{"formula": "Hf2GeSiO8", "sg": "I-4", "case": "+2% biaxial strain in the (100) plane", "xc": "PBE", "c lattice constant [Å]": 10.77, "density [g/cm3]": 7.741, "mean nearest-neighbour distance [Å]": 1.803, "minimum first-shell coordination distance d_min of O [Å]": 1.677, "first-shell O bond distance (max.) [Å]": 1.797, "strain perpendicular to the (100) plane [%]": -1.607}
{"formula": "Zn2HfSnO6", "sg": "R3, No. 146", "case": "-2.4% equibiaxial strain in (11-20)", "xc": "PBEsol", "c lattice constant [Å]": 13.85, "density [g/cm3]": 7.857, "mean nearest-neighbour distance [Å]": 1.986, "minimum first-shell coordination distance d_min of O [Å]": 1.963, "first-shell O bond distance (max.) [Å]": 2.338, "strain perpendicular to the (11-20) plane [%]": 2.135}
{"formula": "anti-rutile dititanium nitride", "case": "+1.5% [100] uniaxial strain", "xc": "PBE", "c lattice constant [Å]": 3.028, "density [g/cm3]": 4.877, "mean nearest-neighbour distance [Å]": 2.079, "minimum first-shell coordination distance d_min of Ti [Å]": 2.079, "first-shell Ti bond distance (max.) [Å]": 2.090, "strain averaged over the two transverse directions [%]": -0.531, "measured": "unstrained Ti2N (P42/mnm): density 4.913 g/cm³ (X-ray density); unstrained Ti2N (rutile, P42/mnm): a = 4.945, c = 3.034 Å"}
{"formula": "Ti3Mo3Al2C4", "sg": "P3m1, No. 156", "case": "-1% equibiaxial strain in (10-10)", "xc": "PBE", "c lattice constant [Å]": 18.51, "density [g/cm3]": 6.006, "mean nearest-neighbour distance [Å]": 2.211, "minimum first-shell coordination distance d_min of Mo [Å]": 2.095, "first-shell Mo bond distance (max.) [Å]": 2.220, "strain perpendicular to the (10-10) plane [%]": 0.642}
{"formula": "Mn2FeNi", "sg": "P4mm, No. 99", "case": "+1.5% [100] uniaxial strain", "xc": "PBEsol", "remark": "doubtful", "c lattice constant [Å]": 6.955, "density [g/cm3]": 8.791, "mean nearest-neighbour distance [Å]": 2.443, "minimum first-shell coordination distance d_min of Fe [Å]": 2.446, "first-shell Fe bond distance (max.) [Å]": 2.486, "strain averaged over the two transverse directions [%]": -0.289}
{"formula": "ordered NaCl0.5Br0.5", "sg": "R-3m, No. 166", "case": "+2% equibiaxial strain in (10-10)", "xc": "PBE", "c lattice constant [Å]": 20.70, "density [g/cm3]": 2.603, "mean nearest-neighbour distance [Å]": 2.899, "minimum first-shell coordination distance d_min of Br [Å]": 2.984, "first-shell Br bond distance (max.) [Å]": 3.012, "strain perpendicular to the (10-10) plane [%]": -1.450}
{"formula": "Y2InGaO6", "sg": "P-6m2, No. 187", "case": "+0.5% equibiaxial strain in (10-10)", "xc": "PBEsol", "c lattice constant [Å]": 11.87, "density [g/cm3]": 5.748, "mean nearest-neighbour distance [Å]": 2.061, "minimum first-shell coordination distance d_min of In [Å]": 2.072, "first-shell In bond distance (max.) [Å]": 2.133, "strain perpendicular to the (10-10) plane [%]": -0.519}
{"formula": "BaCaTiO4", "sg": "I4mm", "case": "-0.8% biaxial strain in the (100) plane", "xc": "PBEsol", "c lattice constant [Å]": 12.59, "density [g/cm3]": 5.011, "mean nearest-neighbour distance [Å]": 2.109, "minimum first-shell coordination distance d_min of Ba [Å]": 2.482, "first-shell Ba bond distance (max.) [Å]": 2.776, "strain perpendicular to the (100) plane [%]": 0.536}
{"formula": "ScMn4Al8", "sg": "I4/mmm, No. 139", "case": "+1% [100] uniaxial strain", "xc": "PBEsol", "c lattice constant [Å]": 4.862, "density [g/cm3]": 4.364, "mean nearest-neighbour distance [Å]": 2.543, "minimum first-shell coordination distance d_min of Al [Å]": 2.494, "first-shell Al bond distance (max.) [Å]": 3.141, "strain averaged over the two transverse directions [%]": -0.179, "measured": "unstrained ScMn4Al8 (I4/mmm): a = 8.773, c = 5.063 Å (diffraction)"}
{"formula": "C14 ScFe2", "case": "-2% equibiaxial strain in (10-10)", "xc": "PBEsol", "c lattice constant [Å]": 7.763, "density [g/cm3]": 6.689, "mean nearest-neighbour distance [Å]": 2.501, "minimum first-shell coordination distance d_min of Fe [Å]": 2.332, "first-shell Fe bond distance (max.) [Å]": 2.455, "strain perpendicular to the (10-10) plane [%]": 1.476, "measured": "unstrained ScFe2 (C14 MgZn2 type, P63/mmc): a = 4.953, c = 8.093 Å (polycrystal, X-ray diffraction)"}
{"formula": "Cu3TaTe3Se", "sg": "R3m", "case": "-2.4% biaxial strain in the (10-10) plane", "xc": "PBEsol", "c lattice constant [Å]": 9.954, "density [g/cm3]": 7.336, "mean nearest-neighbour distance [Å]": 2.473, "first-shell Cu bond distance (max.) [Å]": 2.943}
{"formula": "matlockite-type PbFI", "xc": "PBE", "remark": "doubtful", "c lattice constant [Å]": 10.09, "measured": "a = 4.237, c = 8.8 Å (single crystal, single-crystal diffraction)"}
{"formula": "GaAlO3", "sg": "R-3, No. 148", "case": "+2.4% equibiaxial strain in (10-10)", "xc": "PBE", "c lattice constant [Å]": 13.73, "density [g/cm3]": 4.941, "mean nearest-neighbour distance [Å]": 1.912, "minimum first-shell coordination distance d_min of Al [Å]": 1.891, "first-shell Al bond distance (max.) [Å]": 2.014, "strain perpendicular to the (10-10) plane [%]": -1.556}
{"formula": "Sr2ZrSnO6", "sg": "I4/m, No. 87", "case": "-2.4% equibiaxial strain in (100)", "xc": "PBEsol", "c lattice constant [Å]": 8.060, "density [g/cm3]": 6.089, "mean nearest-neighbour distance [Å]": 2.138, "minimum first-shell coordination distance d_min of Sn [Å]": 2.005, "first-shell Sn bond distance (max.) [Å]": 2.063, "strain perpendicular to the (100) plane [%]": 1.962}
{"formula": "aluminum nitride", "case": "-0.8% equibiaxial strain in (10-10)", "xc": "PBEsol", "c lattice constant [Å]": 4.944, "density [g/cm3]": 3.289, "mean nearest-neighbour distance [Å]": 1.884, "minimum first-shell coordination distance d_min of N [Å]": 1.884, "first-shell N bond distance (max.) [Å]": 1.895, "strain perpendicular to the (10-10) plane [%]": 0.523, "measured": "unstrained AlN (hcp, P63mc): a = 3.11, c = 4.975 Å; unstrained AlN (hexagonal, P63mc): density 3.26 g/cm³ (theoretical)"}
{"formula": "LiCuB2C2", "sg": "P-3m1, No. 164", "xc": "PBEsol", "remark": "doubtful", "c lattice constant [Å]": 7.162}
{"formula": "CaAgGaSb2", "sg": "P3m1, No. 156", "case": "+1% equibiaxial strain in (10-10)", "xc": "PBEsol", "c lattice constant [Å]": 7.434, "density [g/cm3]": 5.812, "mean nearest-neighbour distance [Å]": 2.802, "minimum first-shell coordination distance d_min of Ga [Å]": 2.691, "first-shell Ga bond distance (max.) [Å]": 2.814, "strain perpendicular to the (10-10) plane [%]": -1.126}
{"formula": "W3TlO9", "sg": "P6mm, No. 183", "case": "-3.6% equibiaxial strain in (10-10)", "xc": "PBE", "c lattice constant [Å]": 3.708, "density [g/cm3]": 8.511, "mean nearest-neighbour distance [Å]": 1.979, "minimum first-shell coordination distance d_min of Tl [Å]": 3.105, "first-shell Tl bond distance (max.) [Å]": 3.152, "strain perpendicular to the (10-10) plane [%]": 1.365}
{"formula": "InAl3P4", "sg": "R3m", "case": "-0.75% biaxial strain in the (10-10) plane", "xc": "PBE", "c lattice constant [Å]": 38.67, "density [g/cm3]": 3.025, "mean nearest-neighbour distance [Å]": 2.388, "minimum first-shell coordination distance d_min of In [Å]": 2.494, "first-shell In bond distance (max.) [Å]": 2.558, "strain perpendicular to the (10-10) plane [%]": 0.511}
{"formula": "ZrSbS2", "sg": "Pmm2, No. 25", "xc": "PBE", "remark": "doubtful", "c lattice constant [Å]": 7.929, "average distance from the Sb site to its 6 nearest neighbors [Å]": 3.247}
{"formula": "Sc2InGaO6", "sg": "R3, No. 146", "case": "-2% equibiaxial strain in (11-20)", "xc": "PBEsol", "c lattice constant [Å]": 13.70, "density [g/cm3]": 5.566, "mean nearest-neighbour distance [Å]": 2.000, "minimum first-shell coordination distance d_min of O [Å]": 1.937, "first-shell O bond distance (max.) [Å]": 2.291, "strain perpendicular to the (11-20) plane [%]": 1.782}
{"formula": "SnGeSeTe", "sg": "R3m, No. 160", "case": "-1% equibiaxial strain in (11-20)", "xc": "PBE", "c lattice constant [Å]": 21.48, "density [g/cm3]": 5.956, "mean nearest-neighbour distance [Å]": 2.859, "minimum first-shell coordination distance d_min of Se [Å]": 2.855, "first-shell Se bond distance (max.) [Å]": 3.088, "strain perpendicular to the (11-20) plane [%]": 0.485}
{"formula": "Cu2ZnSnSe4", "sg": "I-42m", "case": "+1% biaxial strain in the (100) plane", "xc": "PBE", "c lattice constant [Å]": 11.64, "density [g/cm3]": 5.400, "mean nearest-neighbour distance [Å]": 2.470, "minimum first-shell coordination distance d_min of Zn [Å]": 2.512, "first-shell Zn bond distance (max.) [Å]": 2.512, "strain perpendicular to the (100) plane [%]": -1.237, "measured": "unstrained Cu2ZnSnSe4 (stannite, I-42m): a = 5.684, c = 11.353 Å (XRD), density 5.67 g/cm³ (298 K)"}
{"formula": "LaRh3", "sg": "R-3m, No. 166", "case": "+2% [11-20] uniaxial strain", "xc": "PBEsol", "c lattice constant [Å]": 26.21, "density [g/cm3]": 10.50, "mean nearest-neighbour distance [Å]": 2.718, "minimum first-shell coordination distance d_min of Rh [Å]": 2.598, "first-shell Rh bond distance (max.) [Å]": 2.723, "strain averaged over the two transverse directions [%]": -0.734, "measured": "unstrained LaRh3 (R-3m): a = 5.326, c = 26.46 Å (diffraction)"}
{"formula": "BaCaTi2O6", "sg": "P4mm", "xc": "PBE", "remark": "doubtful", "c lattice constant [Å]": 8.389}
{"formula": "GaAl2Sb2As", "sg": "P3m1, No. 156", "case": "+1% equibiaxial strain in (10-10)", "xc": "PBE", "c lattice constant [Å]": 10.59, "density [g/cm3]": 4.334, "mean nearest-neighbour distance [Å]": 2.595, "minimum first-shell coordination distance d_min of Sb [Å]": 2.659, "first-shell Sb bond distance (max.) [Å]": 2.715, "strain perpendicular to the (10-10) plane [%]": -0.622}
{"formula": "Zr2Al3C4", "sg": "P63/mmc, No. 194", "case": "-2% [11-20] uniaxial strain", "xc": "PBE", "c lattice constant [Å]": 22.38, "density [g/cm3]": 4.809, "mean nearest-neighbour distance [Å]": 2.105, "minimum first-shell coordination distance d_min of Al [Å]": 1.922, "first-shell Al bond distance (max.) [Å]": 2.060, "strain averaged over the two transverse directions [%]": 0.439, "measured": "Zr2Al3C4 (P63/mmc): c = 22.2 Å (film, X-ray diffraction); unstrained Zr2Al3C4 (P63mc): density 4.73 g/cm³ (ceramic)"}
{"formula": "Ba2TiTaO6", "sg": "P4/mmm, No. 123", "case": "-2% equibiaxial strain in (100)", "xc": "PBE", "c lattice constant [Å]": 7.996, "density [g/cm3]": 7.580, "mean nearest-neighbour distance [Å]": 2.156, "minimum first-shell coordination distance d_min of Ba [Å]": 2.750, "first-shell Ba bond distance (max.) [Å]": 2.944, "strain perpendicular to the (100) plane [%]": 1.272}
{"formula": "Hf2CN", "sg": "P4/mmm, No. 123", "case": "+2% equibiaxial strain in (100)", "xc": "PBE", "c lattice constant [Å]": 4.681, "density [g/cm3]": 12.76, "mean nearest-neighbour distance [Å]": 2.308, "minimum first-shell coordination distance d_min of C [Å]": 2.308, "first-shell C bond distance (max.) [Å]": 2.340, "strain perpendicular to the (100) plane [%]": -0.984}
{"formula": "MgGe2SnO5", "sg": "P3m1", "xc": "r2SCAN+rVV10", "remark": "doubtful", "c lattice constant [Å]": 15.29}
{"formula": "Sr2NiCoO6", "sg": "P4/mmm, No. 123", "case": "-3.6% equibiaxial strain in (100)", "xc": "PBEsol", "c lattice constant [Å]": 3.686, "density [g/cm3]": 6.228, "mean nearest-neighbour distance [Å]": 1.996, "minimum first-shell coordination distance d_min of Ni [Å]": 1.843, "first-shell Ni bond distance (max.) [Å]": 1.890, "strain perpendicular to the (100) plane [%]": 3.225}
{"formula": "AgO4I", "sg": "I-42m, No. 121", "xc": "PBE+D3(BJ)", "remark": "doubtful", "c lattice constant [Å]": 7.113, "mean nearest-neighbour distance [Å]": 1.912, "minimum first-shell coordination distance d_min of I [Å]": 1.808, "first-shell I bond distance (max.) [Å]": 1.808}